compound & symmetry & system & functional & calculated electronic band gap [eV] & measured \\
\hline
rock-salt GeSe & Fm-3m & -1.5% biaxial strain in the (001) plane & MS2 & 0.00 & unstrained GeSe (Pnma): band gap = 1.0 eV (single crystal, optical absorption) \\
VLi2O3 & Cc, no. 9 & - & DFT (PBE) & 0.00 & - \\
Al4Zn3Mg3N8 & C2, no. 5 & -1.5% strain applied along the [010] axis & DFT (PBEsol) & 1.91 & - \\
Al5InN3As3 & P3m1, no. 156 & under 4 GPa & DFT (PBE) & 0.00 & - \\
PbBaF4 & R-3m, no. 166 & - & PBE0@PBE & 6.86 & - \\
AlGa3N4 & Pm, no. 6 & - & GW (G0W0 from PBE) & 3.68 & AlGa3N4 (alloy, P63mc): band gap = 3.95 eV (film, 106 nm, 300 K, spectroscopic ellipsometry) \\
BaSrZr2O6 & Amm2 & - & HSE06 hybrid DFT & 4.82 & - \\
alpha-AlAsO4 & - & - & mBJ & 6.26 & - \\
TiZrO4 & I-4m2, no. 119 & - & GW (G0W0 from PBEsol) & 3.92 & TiZrO4 (alloy, Pbcn): band gap = 3.65 eV (diffuse reflectance at room temperature) \\
wurtzite ZnS & - & - & WC & 2.12 & band gap = 3.91 eV (2H, 2 K, gap at Gamma) \\
AlGaN2 & P3m1, no. 156 & - & PBE0 & 5.12 & - \\
MoO3 & - & 2D sheet, biaxially strained in plane by -0.75% & GLLB-SC & 3.10 & - \\